PBE gives Cu2Ru2AsSb in P4mm, No. 99 (using the Cu2Fe2AsSb cell parameters) a calculated energy band gap of 0.0 eV.
WC gives YScAlN3 in C2/m a calculated energy band gap of 0.3 eV.
HSE06@PBE gives HfGe2Si3N8 in Pm, No. 6 a calculated energy band gap of 4.0 eV.
In experiments on unstrained ZnI2O6 (P21), the optical gap is 3.9 eV (at room temperature, by optical absorption). PBE0@PBE gives ZnI2O6 in P21 (+1.5% biaxial strain in the (001) plane, other dimensions held) (remark: doubtful: the k-points may have missed a band edge, or a crossing of bands) a calculated energy band gap of 5.6 eV.
TASK gives MgLaLuO4 in I4mm, No. 107 (at a pressure of 6 GPa) a calculated energy band gap of 4.2 eV.
HSE06@PBE gives LuYAl2O6 in Fm-3m a calculated energy band gap of 4.8 eV.
HSE06 predicts that Li2TaNbO6 in R3, No. 146 ((0001)-plane biaxial strain: +2.4%) has a calculated energy band gap of 4.9 eV.
HSE06@PBE predicts that BaZnPF in P4/nmm, No. 129 has a calculated energy band gap of 1.2 eV.
As measured, unstrained Ba2ZrTiO6 (alloy, Pm-3m) has a band gap of 3.3 eV (diffuse reflectance). PBE predicts that Ba2ZrTiO6 in P4/mmm (-1.2% uniaxial strain along [100]) has a calculated energy band gap of 2.2 eV.
Experiment gives Ga0.75Al0.25N (alloy) an optical gap of 4.2 eV (film, nanostructure, 10 K, approximate absorption edge, waveguide layer in GaN quantum dot heterostructure, photoluminescence excitation). GW (G₀W₀@PBE) predicts that ordered Ga0.75Al0.25N in P3m1, No. 156 (uniaxial [0001] strain of +1%) has a calculated energy band gap of 3.2 eV.
Experiment gives CdGeAs2 (I-42d) a band gap of 0.53 eV (chalcopyrite, 298 K). MS2 gives chalcopyrite CdGeAs2 in I-42d (remark: doubtful: the gap is so narrow that the bands may be crossed or inverted) a calculated energy band gap of 0.1 eV.
PBE+D3(BJ) predicts that InGaAlP3 in Cm, No. 8 has a calculated energy band gap of 1.6 eV.